DFT results

When trigonal TiSi7C8 in No. 156 (under biaxial strain of -4.5% in the (0001) plane) is calculated with PBE, the calculated smallest direct gap is 1.366 eV. When La4Zr3O12 in R-3 (+1% biaxial strain in the (0001) plane, other dimensions held) is calculated with PBEsol, the calculated smallest direct gap is 3.791 eV. When trigonal MgSiN2 in No. 156 is calculated with GW (G0W0@PBE), the calculated smallest direct gap is 3.171 eV. Experiment gives MgSiN2 (Pna21) a smallest direct gap of 6.35 eV (film, optical transmittance). We ran LDA on beta-K2SO4-type Ba2SiO4 (2 GPa) and found that its calculated smallest direct gap is 4.916 eV. We ran PBEsol on trigonal ordered ZnS0.5Te0.5 in No. 156 and found that its calculated smallest direct gap is 0.252 eV. When trigonal ordered Hg0.5Zn0.5S in No. 156 (under biaxial strain of +0.8% in the (0001) plane) is calculated with PBE, the calculated smallest direct gap is 0.336 eV. When monoclinic barium strontium tin oxide BaSr2Sn3O6 in No. 5 is calculated with r2SCAN, the calculated smallest direct gap is 0.394 eV. When TlBiSeTe in R3m (-2% biaxial strain in the (0001) plane) is calculated with PBE0@PBE (remark: doubtful: the step to a band edge, which was taken from another method's bands, may not hold here), the calculated smallest direct gap is 0.967 eV. When triclinic lanthanum lutetium scandium oxide La4LuSc3O12 in No. 2 is calculated with HSE06, the calculated smallest direct gap is 5.857 eV. We ran PBEsol on an ultrathin sheet of indium selenide InSe (uniaxial strain of +1.6% in the sheet plane, transverse to the shortest primitive vector) and found that its calculated smallest direct gap is 1.639 eV. We ran PBE on hexagonal Y2SSe2 in No. 187 and found that its calculated smallest direct gap is 1.660 eV. We ran GW (G0W0@PBE) on tetragonal tin lead oxide SnPb3O4 in No. 107 (+2.4% (001) biaxial strain, out-of-plane dimension fixed) and found that its calculated smallest direct gap is 2.217 eV. When monoclinic tin zinc oxide Sn2ZnO3 in No. 12 (+3% (001) biaxial strain, out-of-plane dimension fixed) is calculated with HSE06@PBE, the calculated smallest direct gap is 2.465 eV. We ran PBEsol on tetragonal TiHf2SiO8 in No. 119 (+2.4% strain along [110], no Poisson relaxation) and found that its calculated smallest direct gap is 3.769 eV. We ran HSE06@PBE on monoclinic ordered Ga0.875Al0.125P0.375As0.625 in No. 6 (under biaxial strain of +2% in the (001) plane) and found that its calculated smallest direct gap is 1.419 eV. When fluorite MgF2 in Fm-3m is calculated with PW91, the calculated smallest direct gap is 6.905 eV. Experiment gives MgF2 (P42/mnm) a band gap of 12.4 eV (reflectance).